DFT results

HSE06@PBE run on SnGe₇Se₈ (Cm, no. 8) finished: calculated energy band gap = 1.14 eV
DFT (PBEsol) run on IrNiSi₂ (P4mm, no. 99) finished: formation energy per atom = -0.56 eV per atom
DFT (PBE) run on ZrTaSiGe (Pmm2, no. 25) finished: near-Fermi-level density of states (DOS, window half-width ≈ 0.2 eV) = 0.448 states/eV per atom
EAM (force field) run on TiTa (Cmmm, no. 65), biaxially strained by +0.5% in the (010) plane finished: E(ε) − E(0) = 0.663 meV per atom, mean in-plane stress σ∥ (positive = tensile) = 1.177 GPa
LAK run on FePtPdNi (Pmmm, no. 47), biaxially strained by -0.75% in the (010) plane finished: near-Fermi-level density of states (DOS, window half-width ≈ 0.2 eV) = 0.537 states/eV per atom, mean Fermi velocity ⟨vF⟩ = 4.244 10⁵ m/s, DOS spin polarization near EF = -62.97 %, max. atomic spin moment ms = 3.472 Bohr magnetons
HSE06@PBE run on NaCl-type silver iodide, biaxially strained by -0.8% in the (001) plane finished: calculated energy band gap = 1.40 eV [experiment: unstrained AgI (P63mc): band gap 2.8 eV]
DFT (PBE) run on zirconium germanate (ZrGeO₄) (P4̄m2, no. 115) finished: frequency of the lowest Γ-point optical mode (negative values denote imaginary frequencies) = 64.21 cm-1
PBE+D3 run on Ge7Si (Cm) finished: formation energy per atom = 0.01 eV per atom
DFT (r2SCAN) run on Pd₂Ni₂GeSi₃ (Pm, no. 6), biaxially strained by +1.5% in the (001) plane finished: calculated energy band gap = 0.00 eV
DFT (r2SCAN) run on aluminum nitride (AlN) (F4̄3m, no. 216), biaxially strained by -1.6% in the (001) plane finished: cell volume per atom = 10.3 Å^3/atom [experiment: unstrained AlN (P63mc): volume 10.43 Å³/atom (diffraction)]
HSE06@PBE run on CsCl-type CsBr (Pm-3m) finished: calculated lowest direct band-gap energy E_dir = 5.740 eV [experiment: band gap 7.3 eV (CsCl type, mostly low-temperature values)]
DFT (PBE) run on Mg₃Zn₅O₈ (P3m1, no. 156) finished: cell volume per atom = 12.3 Å^3/atom
DFT (PBE) run on TaNbCN (Pmm2, no. 25), +3% axial strain in the [010] direction finished: cell volume per atom = 11.4 Å^3/atom
SevenNet-0 (machine-learned potential) run on Co₂GeSi (P2₁, no. 4), (001) biaxial strain, ε∥ = +1%, ε⊥ = 0 finished: E(ε) − E(0) = 2.635 meV per atom, mean in-plane stress σ∥ (positive = tensile) = 3.483 GPa
BLYP run on ZrTiAs₂ (P6̄m2, no. 187), ordered, space group P6̄m2, 27% unlike pairs finished: near-Fermi-level density of states (DOS, window half-width ≈ 0.4 eV) = 0.547 states/eV per atom
SevenNet-0 (machine-learned potential) run on niobium diselenide (NbSe₂), nanosheet finished: formation energy per atom = -0.85 eV per atom